Calculated properties

1. CeAl (Cmcm), (110) surface, 20.2 Å film: DFT-PBEsol electron work function 2.98 eV
2. Nb₄BC₇ (P6̄m2): HISS cell volume per atom 8.8 Å3/atom
3. ordered W₀.₆₂₅Mo₀.₃₇₅ (R32): MACE-MPA-0 (machine-learned potential) elastic stiffness c44 99.61 GPa, Poisson's ratio (Voigt–Reuss–Hill average) 0.383, speed of sound (longitudinal, polycrystalline) 4.732 km/s, polycrystalline transverse sound velocity 2.063 km/s, elastic-constant Debye temperature TD 274.6 K
4. HfSnGe2O8 (Imm2), neutral Hf-on-Ge antisite (site 1 of 2), 36-atom cell: rev-vdW-DF2 calculated largest energy gap near the Fermi level 2.063 eV, calculated highest occupied to lowest unoccupied eigenvalue gap 2.063 eV
5. TaNb5AsP5 (P1), neutral P vacancy (site 2 of 5), 48-atom cell: hybrid DFT (HSE06) calculated highest occupied to lowest unoccupied eigenvalue gap 0.000 eV
6. strontium monoxide, slab model of the (101̄1) surface, around 15 angstroms thick, outermost oxygen swapped out for sulfur: DFT-PBEsol CBM depth below vacuum 5.25 eV
7. 6H-plumbous iodide (P3m1), two-dimensional structure, layer count 3: rev-vdW-DF2 calculated band gap 2.27 eV; vs experimental value: PbI2 (R-3m): band gap 2.98 eV (film, 1 layer, scanning tunnelling spectroscopy)
8. TaCo₂B₄ (Immm), neutral Va_Ta center, 35 atoms per supercell: DFT-PBEsol mean radial displacement of the defect's first coordination shell (positive outward) -0.060 angstrom, largest displacement of a host atom 0.097 angstrom
9. TaV₅Ni₂ (P4̄m2): DFT (r2SCAN) ΔHf -0.13 eV/atom
10. Mg₂InCr₃S₈ (R3̄m), Zn_Cr center, 1 of 6 replaced: DFT (r2SCAN) (remark: not the ground state) unit cell dimension a 7.279 angstrom, unit-cell parameter c 18.11 angstrom, average distance from the dopant site to its 6 nearest neighbors 2.506 angstrom, change in average atomic volume 0.386 %
11. LaPb (I41/amd), (001) surface, 5.5 Å film: DFT-PBEsol electron work function 2.72 eV
12. copper zinc silicon selenide (Pmn2₁), Fe_Cu center, 1 of 8 replaced: DFT-PBEsol cell spin magnetic moment 3.074 Bohr magnetons, highest spin moment of any atom 2.590 Bohr magnetons
13. Hf₃Se (Cmcm), (010)-oriented surface, 10.2 Å thick: N12 electron work function 3.52 eV
14. SrY2F8 (C2), (001) surface, 10.3 Å film: hybrid DFT (HSE06) calculated smallest direct gap 8.553 eV
15. HfPt2Cu (I4/mmm): DFT (r2SCAN) density of states N(E) averaged over approximately EF ± 0.2 eV 0.346 states/eV per atom, average electron speed at the Fermi level 6.162 10⁵ m/s
16. Y₃Si₂ (P4/mbm): HISS density of states N(E) averaged over approximately EF ± 0.4 eV 0.605 states/eV per atom
17. SnTiNb₂S₈, neutral Va_Nb center (site 1 of 2) in a sheet, 36 atoms per supercell: DFT-PBEsol density of states N(E) averaged over approximately EF ± 0.4 eV 0.248 states/eV per atom
18. Bi2Te2Se (P21/m), (010) surface, 8.7 Å film: HISS CBM depth below vacuum 4.70 eV
19. MgRhSb (F4̄3m), (110)-oriented surface, 13.1 Å thick: DFT-PBEsol density of states N(E) averaged over approximately EF ± 0.2 eV 0.595 states/eV per atom
20. ZrAuZn2 (Fm-3m), (110) surface, 6.7 Å film: TM electron work function 4.26 eV
21. Sc₄C₃ (I4̄3d): HSEsol calculated largest energy gap near the Fermi level 0.936 eV, calculated highest occupied to lowest unoccupied eigenvalue gap 0.936 eV
22. SnGe3 (C2), neutral Sn vacancy (site 1 of 2), 36-atom cell: DFT (LDA) density of states N(E) averaged over approximately EF ± 0.4 eV 0.242 states/eV per atom
23. Sr9In3O2 (P-3m1), neutral In interstitial, 28-atom cell, from the pure elements: DFT-PBEsol defect formation energy 2.43 eV
24. ordered Hf₀.₅Ti₀.₅Te₀.₇₅S₀.₇₅Se₀.₅ (P1): rev-vdW-DF2 cell volume per atom 24.4 Å3/atom
25. Au₃Ag₄ (Immm), (010)-oriented surface, 6.1 Å thick: hybrid DFT (HSE06) (remark: doubtful: it includes the strain energy of another functional's geometry) surface formation energy 0.95 J/m²
26. CaAs₂ (Pnma): DFT (r2SCAN) cell volume per atom 23.1 Å3/atom
27. Hf₆CoPd₂ (Amm2), (010)-oriented surface, 6.9 Å thick: HSEsol density of states N(E) averaged over approximately EF ± 0.2 eV 0.814 states/eV per atom
28. AgCuGa₄ (P4/mmm), Pb_Ag center, 1 of 4 replaced: DFT-PBEsol density of states N(E) averaged over approximately EF ± 0.4 eV 0.298 states/eV per atom
29. TiNb₂Pt (P4₂/mmc), neutral Va_Ti center, 32-atom supercell, referenced to the pure elements: hybrid DFT (HSE06) (remark: doubtful: it includes the strain energy of another functional's geometry) defect formation energy 3.33 eV
30. HfPt4Se9Te (P3m1), neutral Se vacancy (site 6 of 9), 45-atom cell, from the pure elements: r2SCAN+D3(BJ) defect formation energy 2.14 eV
31. LiWF6 (Fm-3m), Na substituting for Li, 1 in 4: DFT (r2SCAN) (remark: doubtful: the cells may differ in a second way, such as a distortion that only some of them made, so their differences needn't come from the stated change) change in average atomic volume -8.745 %
32. TiMo3S8 (Pmm2), neutral S vacancy (site 1 of 4), 24-atom cell: r2SCAN+D3(BJ) mean radial displacement of the defect's first coordination shell (positive outward) 0.132 angstrom, largest displacement of a host atom 0.403 angstrom